Simulation summary

At the PBEsol level, Nb4CN3 in R-3m (+4.5% shear strain between [0001] and [1-100]) shows an avg. NN distance r<sub>NN</sub> of 2.165 Å, a shortest center-to-vertex distance in the C coordination polyhedron of 2.166 Å and a distance from C to its farthest first-shell neighbor of 2.175 Å.
At the r2SCAN level, Rb2CaH4 in I4/mmm (-2% biaxial strain in the (110) plane) shows a calculated minimum direct band gap of 3.773 eV.
At the HSE06 level, a freestanding sheet of Y<sub>2</sub>Te<sub>2</sub>S shows an electron affinity of 4.80 eV.
According to PBE, Ti<sub>3</sub>N<sub>2</sub>O<sub>3</sub> in Cm, monoclinic (+1% (010) biaxial strain) has a direction-averaged hole mass m<sub>h</sub> (harmonic mean) of 0.995 m₀, a strain energy of 1.790 meV/atom and an avg. in-plane stress (+ = tension) of 2.647 GPa.
According to PBE, corundum-type chromic oxide (remark: not the ground state) has a magnetic moment per atom of 1.20 μB/atom.
At the rigid-ion Morse (force field) level, CaBaZr<sub>2</sub>O<sub>6</sub> in Amm2, orthorhombic shows an elastic Debye temperature θ<sub>D</sub> of 572.8 K.
According to PBE, manganese monoselenide in R-3m, rhombohedral (under 4 GPa) has an atomic volume of 18.6 Å^3/atom. Experimentally, MnSe (P63mc) at ambient pressure has a volume of 24.70 Å³/atom (diffraction).
According to PBE0@PBE, a freestanding sheet of Cd<sub>2</sub>SSe (remark: doubtful) has an ionization potential of 5.74 eV.